DFT results

wurtzite indium phosphide(10-10) surface, 10.7 Å film; LDA; calculated minimum direct energy gap 0.991 eV; vs measured: InP (P63mc): band gap = 1.42 eV (nanostructure, 300 K, photoluminescence)
rutile germanium dioxide(1 0 0) surface, 6.7 Å film; HSE06@PBE; calculated minimum direct energy gap 3.846 eV; vs measured: bulk GeO2 (rutile, P42/mnm): band gap = 4.68 eV (10 K, optical absorption)